crystal	space group	system	method	result	measured
Cu2FCl	#123	-	DFT-PBEsol	lattice constant a 3.461 Å; lattice constant c 4.458 Å; density 5.643 g/cm³; mean distance to the nearest neighbour 2.229 Å; shortest distance from F to its first shell of neighbours 2.229 Å; longest distance from F to its first shell of neighbours 2.448 Å	-
YSc5N6	#47	ε_biax = +1.6% in the (001) plane	DFT-r2SCAN	lattice constant a 3.284 Å; lattice constant b 4.664 Å; lattice constant c 9.654 Å; density 4.466 g/cm³; mean distance to the nearest neighbour 2.277 Å; shortest distance from Y to its first shell of neighbours 2.332 Å	-
HgZn5S4Se2	#8	ε_biax = +1% in the (001) plane	DFT-r2SCAN	lattice constant a 20.72 Å; lattice constant b 3.943 Å; lattice constant c 6.415 Å; density 5.155 g/cm³; mean distance to the nearest neighbour 2.383 Å; shortest distance from Hg to its first shell of neighbours 2.529 Å	-
TaWN2	Pmm2	-	DFT-PBE	lattice constant a 2.890 Å; lattice constant b 2.912 Å; lattice constant c 5.042 Å; density 15.37 g/cm³; mean distance to the nearest neighbour 2.214 Å	-
CsCl-type caesium bromide	-	at 3 GPa	DFT-r2SCAN	lattice constant a 4.134 Å; density 5.002 g/cm³; mean distance to the nearest neighbour 3.580 Å; shortest distance from Br to its first shell of neighbours 3.580 Å; longest distance from Br to its first shell of neighbours 3.580 Å; change in volume -12.69 %	CsBr (CsCl type, Pm-3m) at ambient pressure: a = 4.296 Å, density 4.44 g/cm³ (293 K)
vanadium(IV) oxide(R)	-	-	DFT-PBE	lattice constant a 4.588 Å; lattice constant c 2.843 Å; density 4.602 g/cm³; mean distance to the nearest neighbour 1.925 Å; shortest distance from O to its first shell of neighbours 1.925 Å; longest distance from O to its first shell of neighbours 1.946 Å	a = 4.54 Å (rutile, X-ray diffraction), density 4.65 g/cm³ (tetragonal, theoretical density)
YB3O6 (yttrium metaborate)	#72	-	DFT-r2SCAN	lattice constant a 6.062 Å; lattice constant b 8.327 Å; lattice constant c 7.759 Å; density 3.685 g/cm³; mean distance to the nearest neighbour 1.475 Å; shortest distance from B to its first shell of neighbours 1.334 Å	-
Cs2Ge2Br3I3	#8	ε_biax = -1.2% in the (001) plane	DFT-PBEsol	lattice constant a 8.035 Å; lattice constant b 7.986 Å; lattice constant c 11.45 Å; density 4.662 g/cm³; mean distance to the nearest neighbour 2.921 Å; shortest distance from I to its first shell of neighbours 2.799 Å	-
Cd4SeTe3	Pmm2	-	DFT-r2SCAN	lattice constant a 4.568 Å; lattice constant b 9.141 Å; lattice constant c 6.432 Å; density 5.636 g/cm³; mean distance to the nearest neighbour 2.753 Å; shortest distance from Te to its first shell of neighbours 2.821 Å	-
BaAl2Si2	Pnma	-1.5% biaxial strain in the (001) plane	DFT-PBE	lattice constant a 9.943 Å; lattice constant b 4.198 Å; lattice constant c 11.00 Å; density 3.581 g/cm³; mean distance to the nearest neighbour 2.671 Å; shortest distance from Si to its first shell of neighbours 2.495 Å	BaAl2Si2 (Pnma): a = 10.07, b = 4.234, c = 10.866 Å (298 K, diffraction, on the paper's own axes)
InGaO3	R3c	+3% biaxial strain in the (11-20) plane	DFT-PBE	lattice constant a 5.420 Å; lattice constant c 14.47 Å; density 6.470 g/cm³; mean distance to the nearest neighbour 2.000 Å; shortest distance from O to its first shell of neighbours 1.946 Å; longest distance from O to its first shell of neighbours 2.299 Å	-
PdAuSn8	#21	ε_biax = -0.75% in the (001) plane	DFT-PBEsol	lattice constant a 6.453 Å; lattice constant b 11.49 Å; lattice constant c 6.470 Å; density 8.673 g/cm³; mean distance to the nearest neighbour 2.791 Å; shortest distance from Sn to its first shell of neighbours 2.782 Å	-